{"formula": "Mo4Se3Te5", "sg": "Pm", "case": "+1% uniaxial strain along [010]", "xc": "rVV10", "energy relative to the unstrained cell [meV/atom]": 0.701, "uniaxial stress, positive in tension [GPa]": 0.810}
{"formula": "Hg4SeTe3", "sg": "R3m", "xc": "PET-MAD-S 1.6+D3(BJ) (machine-learned potential)", "energy of formation [eV/atom]": -0.2}
{"formula": "O4SiSn", "sg": "Cmmm", "case": "-3% biaxial strain in the (001) plane, other dimensions held", "xc": "DFT (r2SCAN)", "energy relative to the unstrained cell [meV/atom]": 34.89, "mean in-plane stress, positive in tension [GPa]": -20.48}
{"formula": "4H-Ge", "sg": "P63/mmc", "xc": "MACE-MPA-0 (machine-learned potential)", "lowest optical phonon at the zone centre (negative if imaginary) [cm⁻¹]": 58.15}
{"formula": "RuRhAl", "sg": "I4mm", "xc": "LAK", "density of states within about 0.2 eV of the Fermi level [states/eV per atom]": 1.271, "mean Fermi velocity [10⁵ m/s]": 2.701}
{"formula": "GeSc2Se2Te2", "sg": "Imm2", "xc": "DFT (PBE)", "calculated smallest direct gap [eV]": 0.399}
{"formula": "monoclinic KO3Cl", "sg": "P21/m", "xc": "DFT (PBEsol)", "shortest distance from K to its first shell of neighbours [Å]": 2.790, "longest distance from K to its first shell of neighbours [Å]": 3.132}
{"formula": "HfMg2O6Sn", "sg": "I4/m", "xc": "HSE06@PBE", "calculated smallest direct gap [eV]": 3.866}
{"formula": "HfO6W2", "sg": "C2", "xc": "SCAN", "remark": "doubtful: it includes the strain energy of another functional's geometry", "energy of formation [eV/atom]": -2.3}
{"formula": "Cd6S7Zn", "sg": "I-4m2", "case": "-3% biaxial strain in the (110) plane, other dimensions held", "xc": "DFT (LDA)", "hole mass (harmonic mean over directions) [m_e]": 0.278, "mean in-plane stress, positive in tension [GPa]": -5.119}
{"formula": "Au6CdZrSe6", "sg": "R3", "xc": "DFT (PBEsol)", "lowest optical phonon at the zone centre (negative if imaginary) [cm⁻¹]": 17.42}
{"formula": "AlBN2", "sg": "P3m1", "case": "+2.4% uniaxial strain along [0001]", "xc": "GW (G0W0@PBE)", "calculated band gap [eV]": 5.2}
{"formula": "BaK2Si4", "sg": "Ima2", "xc": "PET-OMat-S (machine-learned potential)", "volume [Å³/atom]": 31}
{"formula": "MoO9ReW", "sg": "P3m1", "xc": "DFT (PBE)", "volume [Å³/atom]": 14}
{"formula": "fcc Cu", "xc": "DFT (PBEsol)", "remark": "doubtful", "shear modulus (Hill average) [GPa]": 61.64, "Young's modulus (Hill average) [GPa]": 165.4, "elastic constant C11 [GPa]": 215.7, "elastic constant C12 [GPa]": 152.7, "elastic constant C44 [GPa]": 96.40, "Poisson's ratio (Hill average)": 0.341, "experiment": "shear modulus = 48.3 GPa (293 K, isotropic aggregate), Young's modulus = 123 GPa (approximate), C11 = 168.4 GPa (fcc), C12 = 122 GPa, C44 = 75.4 GPa (at room temperature, by averaging published measurements, on single crystals), Poisson's ratio = 0.34 (fcc, 293 K)"}
{"formula": "C11b AlCr2", "xc": "DFT (LDA)", "calculated band gap [eV]": 0.0}